Simulation summary

Within r²SCAN, trigonal LaMnSbO6 (space group P-31c, No. 163) (temperature: 300) (remark: without scattering by spins) is found to have a lattice thermal conductivity along the most conductive direction at 300 K (BTE, r2SCAN) of 7.93 W/(m·K), a direction-averaged phonon thermal conductivity of the isotopically pure crystal at 300 K from the Boltzmann transport equation with r2SCAN of 7.28 W/(m·K), an aa component of the lattice thermal conductivity tensor at 300 K (BTE with r2SCAN force constants) of 7.93 W/(m·K), a BTE-calculated b-direction phonon thermal conductivity κ_ph at 300 K in r2SCAN of 7.93 W/(m·K) and a phonon thermal conductivity along the c axis at 300 K from r2SCAN Boltzmann transport calculations of 5.94 W/(m·K).
Within r2SCAN+rVV10, Pr2SiO4(CN2) (space group P-1) (remark: 4f moments left out) is found to have a magnetic moment per atom of 0.00 μ_B/atom.
trigonal BaZnO2 (space group P3_121, No. 152) was studied in ensemble Monte Carlo (on r2SCAN's valleys corrected by HSE06), where its peak electron drift velocity equals 1.70 10⁷ cm/s, its field required for 90% of maximum electron velocity equals 360 kV/cm, its longitudinal electron mobility (∥ E, Monte Carlo) equals 87 cm²/Vs, its average electron energy at 300 kV/cm equals 0.112 eV, its average electron transit velocity for the first 50 nm traveled in a 300 kV/cm field equals 1.32 10⁷ cm/s and its v_drift (electrons, F = 300 kV/cm) equals 1.37 10⁷ cm/s.
rhombohedral Ta5W2(11-20) surface (space group R-3m, No. 166) was studied in r²SCAN, where its WF equals 4.87 eV.
When In6Se7 (P21) is measured, the volume is 25.55 Å³/atom (diffraction). Within HSEsol, In6Se7 (space group P21/m) is found to have an atomic volume of 25.3 Å³/atom.
rhombohedral RbLuO2(10-14) surface (space group R-3m, No. 166) was studied in r²SCAN, where its surface formation energy equals 0.59 J/m^2.
Within r²SCAN, orthorhombic Ga2GeO5 (space group Pnnm, No. 58) is found to have a lattice thermal conductivity along the most conductive direction at 300 K (BTE, r2SCAN) of 3.64 W/(m·K).
Within r2SCAN, for the best-conducting or the mean polarisation, tetragonal Ti3Si (space group P4_2/n, No. 86) (remark: above a zero of ε1 at 1.91 eV that is too damped to count) is found to have a lowest plasmon energy ħω_p (highest-conductivity or averaged polarization) of 17.69 eV.
Within r²SCAN, tetragonal CaNi2Ge2(105) surface (space group I4/mmm, No. 139) (no spin) is found to have a WF of 3.64 eV.
tetragonal AgZn2AlO4 (space group I-42m, No. 121) (temperature: 300) was studied in Boltzmann equation in the hybrid HSE06, where its average lattice thermal conductivity at 300 K from the Boltzmann transport equation (HSE06) equals 5.82 W/(m·K), its HSE06-BTE phonon thermal conductivity at 300 K, minimised over all directions equals 5.13 W/(m·K), its anisotropy factor κ_lat(max)/κ_lat(min) at T = 300 K from the BTE with the HSE06 hybrid functional equals 1.20, its avg. phonon linewidth/frequency (300 K, BTE, HSE06) equals 2.12 % and its relative weight of the Wigner coherence term in κ_lat at 300 K (BTE with the HSE06 hybrid functional) equals 3.41 %.
rhombohedral PbGeS2 (space group R3m, No. 160) was studied in Meep, on r2SCAN+rVV10 with the gap of HSE06, where its WGP ER (λ = 193 nm) equals 10.7 dB and its wire-grid polarizer transmittance at 193 nm equals 26 %.
Within r2SCAN, from the Fermi surface, cubic V3Re (space group Fm-3m, No. 225) is found to have a mean free-carrier plasma frequency ω_pl of 7.11 eV.
Within r2SCAN+U, scheelite-type NaCeMo2O8 (space group I-4, No. 82) (remark: the magnetic order is undecided) is found to have a largest atom-resolved magnetic moment of 0.95 Bohr magnetons, a magnetic polarization J of 0.07 T and an energy of the lowest non-ferromagnetic order relative to the ferromagnetic state of 0.0 meV per magnetic atom.
Within r²SCAN, monoclinic TiNb5C5 (space group C2/m, No. 12) is found to have a calculated density of 7.26 g/cm3, an energy above the lowest-energy combination of other phases of 29 meV per atom, a cohesive energy E_c of 7.52 eV/atom and a N(E_F) of 0.33 per eV per atom.
Within r²SCAN, orthorhombic Tm5URu6 (space group Immm, No. 71) is found to have an atomic volume of 18.5 Å³/atom.
rhombohedral LiBa5Nb4O15 (space group R-3m, No. 166) was studied in r²SCAN, where its energy width ΔE of the transparent range above the lowest plasmon resonance equals 0.08 eV, its spectral width of the hyperbolic region equals 0.39 eV, its C*_ab equals 6, its L* value equals 41, its colour coordinate a* equals -1 and its CIELAB yellow-blue coordinate b* equals -6.
Within r2SCAN, with independent particles, rhombohedral ScZrN2 (space group R-3m, No. 166) is found to have a film extinction coefficient at 365 nm of 0.55 and a film refractive index at 365 nm of 2.27.
rhombohedral GaCrO3 (space group R-3, No. 148) (element: Ga) was studied in harmonic phonons in HSE06 (as a correction to r2SCAN's, with PBEsol+U's Born charges), where its HSE06-calculated single-axis √⟨u²⟩ of Ga at T = 0 K equals 0.035 Å and its HSE06-calculated single-axis √⟨u²⟩ of Ga at T = 298 K equals 0.058 Å.
rhombohedral HfVBr6 (space group R3, No. 146) was studied in Meep, on r2SCAN+U with the gap of HSE06, where its WGP ER (λ = 248 nm) equals 18.9 dB and its wire-grid polarizer transmittance at 248 nm equals 55 %.
tetragonal GaGeSbO6 (space group P4_2nm, No. 102) was studied in r2SCAN+U, where its calculated density equals 6.49 g/cm3 and its energy above the lowest-energy combination of other phases equals -2 meV per atom.
Within r²SCAN, the (110) surface of Ba2CuSn3 (space group Fmmm) is found to have a WF of 3.35 eV.
Within r2SCAN, with independent particles, bcc Fe (space group Im-3m) is found to have a film extinction coefficient at 193 nm of 1.54, a film refractive index at 193 nm of 0.81 and a thickness giving an optical density (OD) of 3 at a wavelength of 193 nm of 74 nm.
Within HSE06, monoclinic ordered CdSnAs0.5P1.5 (space group C2, No. 5) is found to have a magnetic moment per atom of 0.00 μ_B/atom.
rhombohedral Lu6UO12 was studied in Slack's formula on r2SCAN's elastic constants, where its κ_L (Slack, 300 K) equals 3.2 W/(m·K).
Within r2SCAN+rVV10, tetragonal Zn2SiSe4 (space group I-42m, No. 121) (temperature: 300, grain: 20) is found to have a lattice thermal conductivity along the most conductive direction at 300 K (BTE, r2SCAN) of 10.01 W/(m·K), a direction-averaged phonon thermal conductivity of the isotopically pure crystal at 300 K from the Boltzmann transport equation with r2SCAN of 7.93 W/(m·K), a four-phonon (4ph) share of scattering among the phonons responsible for heat transport at 300 K from the Peierls–Boltzmann equation in r2SCAN of 9.0 %, a cutoff MFP giving half of the total lattice thermal conductivity at 300 K by the BTE with the r2SCAN meta-GGA of 90.0 nm, an aa component of the lattice thermal conductivity tensor at 300 K (BTE with r2SCAN force constants) of 6.53 W/(m·K) and a BTE-calculated b-direction phonon thermal conductivity κ_ph at 300 K in r2SCAN of 6.53 W/(m·K).
HgCd2S3 (space group Cc) was studied in HSE06, where its maximum directional lattice thermal conductivity κ_lat at T = 300 K (BTE with HSE06 force constants) equals 2.38 W/(m·K).
SrDy2O4 (space group Pnma) was studied in PBE0 (remark: 4f levels left out), where its calculated bandgap equals 6.00 eV.
stannite Cu2HgGeTe4 (space group I-42m, No. 121) (temperature: 300) was studied in HSE06 (remark: k-mesh untested), where its maximum directional lattice thermal conductivity κ_lat at T = 300 K (BTE with HSE06 force constants) equals 2.86 W/(m·K), its average isotopically pure lattice thermal conductivity at 300 K (BTE, HSE06) equals 2.70 W/(m·K), its lattice thermal conductivity along the a axis at 300 K from the Boltzmann transport equation with HSE06 equals 2.86 W/(m·K), its lattice thermal conductivity κ_b at 300 K from HSE06 BTE calculations equals 2.86 W/(m·K) and its lattice thermal conductivity along the c axis at 300 K (BTE, HSE06) equals 2.29 W/(m·K).
Within r2SCAN+rVV10, Tb5GeTe4 (space group C2/m) is found to have an atomic volume of 28.5 Å³/atom.
Li4Fe(As3O9)2·4H2O (space group P-1) was studied in r2SCAN+U (remark: the magnetic order is undecided), where its magnetic moment per atom equals 0.10 μ_B/atom.
orthorhombic HfAsTe(011) surface (space group Immm, No. 71) was studied in r2SCAN+rVV10, where its surface formation energy equals 0.57 J/m^2.
orthorhombic Ti4BN3 (space group Cmcm, No. 63) was studied in r²SCAN, where its calculated density equals 5.20 g/cm3, its energy above the lowest-energy combination of other phases equals 43 meV per atom, its cohesive energy E_c equals 6.59 eV/atom and its N(E_F) equals 0.44 per eV per atom.